{"compound": "(110)-oriented monoclinic W₅Ag₂ surface", "space_group": "C2/m", "system": "film thickness 8.7 Å", "method": "HSE12s", "remark": "doubtful: it includes the strain energy of another functional's geometry", "surface energy γ [J/m^2]": 2.94}
{"compound": "GdTiO3", "space_group": "Pnma", "expt.": "saturation moment per atom = 1.2 μB (single crystal, magnetometry)", "method": "r²SCAN", "magnetization M [μB per atom]": 1.60}
{"compound": "(010)-oriented orthorhombic In₃NP₂ surface", "space_group": "Imm2", "system": "film thickness 11.9 Å", "method": "r2SCAN+D3(BJ)-ATM", "theoretical E_g [eV]": 0.34}
{"compound": "tetragonal NbW₈", "space_group": "I4/mmm", "method": "MACE-MPA-0 (machine-learned potential)", "E_f [eV per atom]": -0.04}
{"compound": "tetragonal ZrTi₅C₆", "space_group": "P4/mmm", "system": "point defect B_C (site 3 of 4), 1 out of 24", "method": "PET-MAD-S 1.6 (machine-learned potential)", "substitution energy E_sub [eV]": 1.62}
{"compound": "rhombohedral Ga₇Te₁₀", "space_group": "R32", "system": "point defect Al_Te (site 1 of 5), 1 out of 20", "method": "SevenNet-l3i5 (machine-learned potential)", "substitution energy E_sub [eV]": 1.78}
{"compound": "Ru₂PtGa₃", "system": "(010) film, slab thickness ca. 13 Å, Miller indices {110} in the underlying cubic lattice, Fe substitution at the outermost Ru positions", "method": "rMS-RPBEl", "spin polarization near the Fermi level [%]": -42.06, "maximum atom-resolved spin moment [μ_B]": 2.380}
{"compound": "trigonal MgCd₃S₄", "space_group": "P3m1", "method": "r²SCAN", "cell length a [Å]": 4.132, "c lattice constant [Å]": 13.41}
{"compound": "cubic SnPtGe", "space_group": "F4̄3m", "method": "GGA-PBEsol", "electronic density of states near the Fermi level (within about 0.4 eV) [states/eV per atom]": 0.415}
{"compound": "orthorhombic Ag₃Cu₇", "space_group": "Pmmm", "method": "PET-OMAD-S (machine-learned potential)", "G_Hill [GPa]": 36.22, "Young's modulus E in the Hill approximation [GPa]": 99.92, "elastic stiffness constant C11 [GPa]": 164.8, "elastic stiffness constant C12 [GPa]": 114.0, "elastic stiffness constant C13 [GPa]": 134.2, "elastic stiffness constant C33 [GPa]": 148.2}
{"compound": "trigonal Zr₃Ta₃Al₂C₄", "space_group": "P3m1", "system": "point defect Al_Zr⁰ (site 3 of 3), 36-atom simulation cell", "method": "HSE", "electronic density of states near the Fermi level (within about 0.4 eV) [states/eV per atom]": 0.259}
{"compound": "Co5Ge3", "space_group": "P63/mcm", "system": "(10-11) surface, 9.3 Å film", "method": "r²SCAN", "electronic density of states near the Fermi level (within about 0.2 eV) [states/eV per atom]": 0.442, "spin polarization near the Fermi level [%]": -21.38, "maximum atom-resolved spin moment [μ_B]": 1.749}